DFT results

Compound & Space group & Case & experiment & Theory & Remark & Result \\
\hline
TaS2 & R-3m & -1.5% biaxial strain in the (0001) plane, other dimensions held & - & PBE+D3(BJ) & - & ⟨d$_{NN}$⟩ 2.456 Å; minimum first-shell coordination distance d$_{min}$ of Ta 2.455 Å; distance from tantalum to the furthest atom in its first coordination sphere 2.458 Å \\
GaAlSb$_2$ & R3m & - & Al0.5Ga0.5Sb (alloy, F-43m): Knoop hardness = 335 kgf/mm² (polycrystal) & DFT (PBEsol) & - & elastic constant C$_{33}$ 103.9 GPa; elastic constant C$_{44}$ 26.55 GPa; Poisson's ratio ν$_H$ in the Hill approximation 0.261; Vickers hardness (empirical model) 4.535 GPa; speed of sound (longitudinal, polycrystalline) 4.354 km s⁻¹; transverse acoustic velocity v$_T$ in polycrystalline form 2.478 km s⁻¹ \\
theta-TaN & P$\bar{6}$m2 & - & volume = 10.78 Å³/atom (diffraction) & revPBE & - & average volume per atom 11 A^3/atom \\
Au$_5$Ag$_2$ & R$\bar{3}$m & - & - & DFT (PBE) & - & average volume per atom 18 A^3/atom \\
Mg$_2$OsH$_6$ & Fm$\bar{3}$m & (111) plane strained biaxially by +3% & - & DFT (PBEsol) & - & calculated E$_g$^dir 3.152 eV \\
K$_2$NiO$_2$ & I4/mmm & (001) plane strained biaxially by -1.2% & unstrained K2NiO2 (I4/mmm): volume = 20.06 Å³/atom (diffraction) & PW91 & - & average volume per atom 20 A^3/atom \\
TaMn$_2$ & P6$_3$/mmc & (0001) plane strained biaxially by +1.6% & unstrained TaMn2 (P63/mmc): volume = 13.26 Å³/atom (diffraction) & DFT (r2SCAN) & - & average volume per atom 13 A^3/atom \\
ZnHgS2 & P-4m2 & - & - & DFT (PBEsol) & - & frequency of the lowest Γ-point optical mode (negative values denote imaginary frequencies) 39.90 cm-1 \\
TiSi$_2$O$_6$ & C222 & (001) plane strained biaxially by +0.75% & - & DFT (PBEsol) & doubtful & hole conductivity effective mass (directional harmonic mean) 2.184 m₀ \\
Ba$_2$AlTaO$_6$ & P4/mmm & (001) plane strained biaxially by +2% & - & GW (G₀W₀@PBE) & - & calculated band-gap energy 2.3 eV \\
Mg$_2$HfZrO$_6$ & P4/mmm & - & - & DFT (r2SCAN) & - & average volume per atom 13 A^3/atom \\
LiCuS & F-43m & - & - & DFT (PBEsol) & - & formation energy from the elements -0.8 eV atom⁻¹ \\
cotunnite (PbCl$_2$) & - & (001)-plane biaxial strain: +4.5%, cell clamped out of plane & - & DFT (PBEsol) & - & hole conductivity effective mass (directional harmonic mean) 2.899 m₀; strain energy 18.57 meV/atom; ⟨σ$_∥$⟩ (tension positive) 2.434 GPa \\
HfCrN$_2$ & P$\bar{6}$m2 & - & - & PET-OMat-S (machine-learned potential) & without LO-TO splitting & maximum zone-center phonon frequency (no LO-TO splitting) 606 cm-1 \\
Hg2ZnTe3 & C2 & - & - & PET-OMat-S (machine-learned potential) & - & isotropic shear modulus μ (Hill approximation) 10.45 GPa; Young's modulus E in the Hill approximation 25.74 GPa \\
CdZn3S2Te2 & Cmm2 & - & - & DFT (r2SCAN) & - & hole conductivity effective mass (directional harmonic mean) 0.290 m₀ \\
La$_2$RuCuSb$_4$ & P$\bar{4}$m2 & - & - & DFT (PBE) & - & lattice parameter a 4.463 Å; c-axis length 10.24 Å; calculated density 7.569 g/cm³; ⟨d$_{NN}$⟩ 2.952 Å; minimum first-shell coordination distance d$_{min}$ of Sb 2.656 Å; distance from antimony to the furthest atom in its first coordination sphere 3.413 Å \\
LiRuCd$_2$ & Fm$\bar{3}$m & - & - & RPBE & doubtful & average DOS within approximately ±0.2 eV of the Fermi level 0.575 states/eV per atom \\
VMnB$_4$ & Pmmm & (100) plane strained biaxially by +2.4% & - & DFT (PBE) & - & average volume per atom 8 A^3/atom \\
GeSi2 & Imma & at 6 GPa & - & DFT (PBEsol) & - & distance from silicon to the furthest atom in its first coordination sphere 2.358 Å; volumetric strain -5.920 % \\
Zr2Al3C4 & P63/mmc & +2% biaxial strain in the (11-20) plane, other dimensions held & - & SevenNet-l3i5 (machine-learned potential) & - & strain energy 12.70 meV/atom; ⟨σ$_∥$⟩ (tension positive) 8.043 GPa \\
HgSO$_4$ & Pmn2$_1$ & - & formation enthalpy = -704 kJ/mol, or -1.22 eV/atom (orthorhombic) & DFT (PBE) & - & formation energy from the elements -1.0 eV atom⁻¹ \\
Fe$_2$CoNi & Pmm2 & same cell size and shape as Fe$_2$PdNi & - & DFT (PBEsol) & - & average DOS within approximately ±0.2 eV of the Fermi level 0.940 states/eV per atom; average band velocity magnitude at E$_F$ 2.618 10⁵ m/s; spin polarization near E$_F$ -66.74 %; highest spin magnetic moment among all atomic sites 2.787 μB \\
Ni$_4$PbO$_8$ & R$\bar{3}$m & - & - & PBE+U & - & lattice parameter a 5.793 Å; c-axis length 17.37 Å \\